{"formula": "YAl2N3", "sg": "P-3m1", "case": "(10-10) surface, 8.1 Å film", "xc": "GGA-PBEsol", "computed energy gap [eV]": 0.0}
{"formula": "m-zirconia(010) surface", "case": "10.4 Å film", "xc": "GGA-PBE", "computed energy gap [eV]": 1.9, "experiment": "bulk ZrO2 (P21/c): band gap 5.5 eV"}
{"formula": "4H-silicon carbide(101̄0) surface", "sg": "#186", "case": "8.0 Å film, hydrogen-capped", "xc": "HSE06@PBE", "computed energy gap [eV]": 3.8, "experiment": "bulk SiC (4H, P63mc): band gap 3.2 eV (scanning tunnelling spectroscopy)"}
{"formula": "InGaAlAs₃(101̄0) surface", "sg": "#186", "case": "3.5 Å film", "xc": "r²SCAN", "computed energy gap [eV]": 1.9}
{"formula": "NaCl-type strontium sulfide(001) surface", "case": "12.1 Å film", "xc": "HSE", "computed energy gap [eV]": 3.6, "experiment": "bulk SrS (Fm-3m): band gap 4.1 eV"}
{"formula": "Ga₃Al₃As₂N₄", "sg": "#8", "xc": "HSE06@PBE", "computed energy gap [eV]": 2.7}
{"formula": "Bi₃Sb₃Se₄Te₅", "sg": "#8", "xc": "HSE06@PBE", "remark": "doubtful: the gap is so narrow that the bands may be crossed or inverted", "computed energy gap [eV]": 0.0}
{"formula": "Sn₃Se₂Te", "sg": "#164", "xc": "vdW-DF2", "computed energy gap [eV]": 0.0}